Computed values

At the SCAN level, hexagonal Nb2SiB (P63/mmc, No. 194) shows an average volume per atom of 14.4 Å³ per atom.
At the DFT (r2SCAN) level, rhombohedral Ca2La2Zn2Al (R3m, No. 160) (4 + 4 superlattice) shows an average volume per atom of 28.6 Å³ per atom.
At the hybrid DFT (HSE06) level, Sr2Ag2Bi2Se3S3 (P-1) (2 + 2 superlattice) shows an average volume per atom of 26.2 Å³ per atom.
According to SevenNet-l3i5 (machine-learned potential), orthorhombic VPdAu (Pmmm, No. 47) (1 + 1 superlattice) has an average volume per atom of 15.5 Å³ per atom.
According to DFT (r2SCAN), tetragonal Mn2FeIr2CoAlGa (P-4m2, No. 115) (2 + 2 superlattice) has an average volume per atom of 13.2 Å³ per atom.
Measurements on TaS2 (Fmm2) find a volume of 35.06 Å³/atom (diffraction). According to r2SCAN+D3(BJ), 1T-tantalum disulphide has an average volume per atom of 19.3 Å³ per atom.
At the SevenNet-0 (machine-learned potential) level, tetragonal Co2InS2 (I4/mmm, No. 139) shows an average volume per atom of 17.9 Å³ per atom.
According to DFT (r2SCAN), monoclinic Zr8TeSe2S (Cm, No. 8) (1 + 1 superlattice) has an average volume per atom of 22.2 Å³ per atom.
At the hybrid DFT (HSE06) level, monoclinic MnFeCo2Si2 (P21/c, No. 14) (2 + 2 superlattice) (remark: doubtful: the cell isn't fully relaxed) shows an average volume per atom of 11.9 Å³ per atom.
According to DFT-PBEsol, TaAs (I41md) has an average volume per atom of 17.1 Å³ per atom.
According to SevenNet-0+D3(BJ) (machine-learned potential), monoclinic LaAuO2 (P2/c, No. 13) has an average volume per atom of 17.9 Å³ per atom.
According to rev-vdW-DF2, Re2S2SeTe (P3m1) has an average volume per atom of 19.7 Å³ per atom.